tetragonal CaRb<sub>2</sub>H<sub>4</sub> (I4/mmm, No. 139) by HSE06@PBE => calculated band gap 4.46 eV
trigonal Sn<sub>3</sub>TiS<sub>4</sub>Se<sub>4</sub> (P3m1, No. 156), under uniaxial strain of +2% in the [0001] direction by PET-OMAD-S+D3(BJ) (machine-learned potential) => volume 21.9 Å³ per atom
HfGe2SiO8 (Pm) by PBEsol => electron effective mass 0.40 electron masses
Ti3Co3SiGe2 (P-62c) by r2SCAN+rVV10 (remark: doubtful: it includes the strain energy of another functional's geometry) => energy relative to the P-6 order 2.983 meV/atom
zinc-blende GaN (F-43m) by rev-vdW-DF2 => volume 11.8 Å³ per atom; vs experiment: GaN (P63mc): volume = 11.52 Å³/atom (diffraction)
CrB-type MoB by PBE => calculated band gap 0.00 eV; vs experiment: band gap = 0 eV (β, metallic, no gap)
monoclinic PbSnSi<sub>4</sub>Ge<sub>6</sub> (Pm, No. 6), ε<sub>biax</sub> = -4.5% in the (010) plane, all other strains zero by optB88-vdW => density of states within about 0.4 eV of the Fermi level 0.052 states/eV per atom, energy relative to the unstrained cell 50.03 meV/atom, mean in-plane stress, positive in tension -7.755 GPa
monoclinic BiCuBr<sub>2</sub>I<sub>2</sub> (P2/m, No. 10), pressurized to 6 GPa by PBE+D3(BJ) => lattice constant a 6.111 Å, lattice constant b 3.913 Å, lattice constant c 6.739 Å, density 7.085 g/cm³, mean distance to the nearest neighbour 2.772 Å, shortest distance from I to its first shell of neighbours 2.699 Å
tetragonal ZrO<sub>2</sub> (P4<sub>2</sub>/nmc, No. 137) by r2SCAN+SOC => calculated smallest direct gap 4.707 eV; vs experiment: ZrO2 (tetragonal, P42/nmc): smallest direct gap = 5.87 eV (film, nanostructure, 5 nm layers in Al2O3 nanolaminate, Al2O3 absorption subtracted, optical transmission and reflection)
trigonal Re<sub>2</sub>VKO<sub>8</sub> (P-3m1, No. 164) by r2SCAN => magnetic moment 0.32 μB per atom
monoclinic In<sub>2</sub>SeS (Cm, No. 8), Cm atomic arrangement with 67% mixed pairs by HSE06@PBE => calculated band gap 1.15 eV
rhombohedral Ni<sub>2</sub>FeTeO<sub>6</sub> (R3, No. 146), (0001) biaxial strain, ε = +1% by PBE (remark: not the ground state) => strain normal to the (0001) plane -0.976 %
trigonal MoSiC<sub>2</sub> (P3m1, No. 156), P3m1 atomic arrangement with 25% mixed pairs by PBEsol => density of states within about 0.4 eV of the Fermi level 0.399 states/eV per atom
hexagonal MoWS<sub>4</sub> (P-6m2, No. 187), under uniaxial strain of +2.4% in the [11-20] direction, other dimensions fixed by PBE+D3(BJ) => energy relative to the unstrained cell 6.835 meV/atom, uniaxial stress, positive in tension 5.303 GPa
tetragonal Fe<sub>2</sub>Ca<sub>2</sub>OS<sub>2</sub>F<sub>2</sub> (I4/mmm, No. 139), lattice fixed to that of Sr<sub>2</sub>Fe<sub>2</sub>OS<sub>2</sub>F<sub>2</sub> by vdW-DF-C09 => density of states within about 0.2 eV of the Fermi level 0.521 states/eV per atom, spin polarisation near the Fermi level -40.28 %, largest spin moment on one atom 3.329 μB
rhombohedral AlZn (R-3m, No. 166) by LDA => density of states within about 0.2 eV of the Fermi level 0.343 states/eV per atom, mean Fermi velocity 13.87 10⁵ m/s
monoclinic YGaIn<sub>2</sub>N<sub>4</sub> (Pm, No. 6) by HSE06@PBE => calculated smallest direct gap 1.650 eV
Ba2CuSe3 (P-6) by PW91 => density of states within about 0.2 eV of the Fermi level 0.910 states/eV per atom, spin polarisation near the Fermi level -11.27 %, largest spin moment on one atom 0.163 μB
tetragonal Hf<sub>2</sub>SnPb<sub>3</sub>O<sub>9</sub> (P4/mmm, No. 123) by PBEsol0 => calculated smallest direct gap 4.176 eV
InNbO4 (Cmmm) by PBEsol0 => calculated smallest direct gap 4.282 eV
Hg6ZnSeTe6 (R3m), +1% uniaxial strain along [0001] by optB88-vdW => calculated band gap 0.00 eV
orthorhombic NiPtCoMn (Pmmm, No. 47) by MS2 (remark: doubtful: it includes the strain energy of another functional's geometry) => formation energy -0.24 eV per atom
orthorhombic Ti<sub>3</sub>N<sub>2</sub>O<sub>3</sub> (Cmc2<sub>1</sub>, No. 36), (001) biaxial strain, ε = +1.6% by PET-OMat-S (machine-learned potential) => energy relative to the unstrained cell 6.641 meV/atom, mean in-plane stress, positive in tension 5.568 GPa
hexagonal Al<sub>3</sub>Zr<sub>4</sub>C<sub>6</sub> (P6<sub>3</sub>/mmc, No. 194), under uniaxial strain of -1.5% in the [0001] direction by r2SCAN => mean transverse strain 0.270 %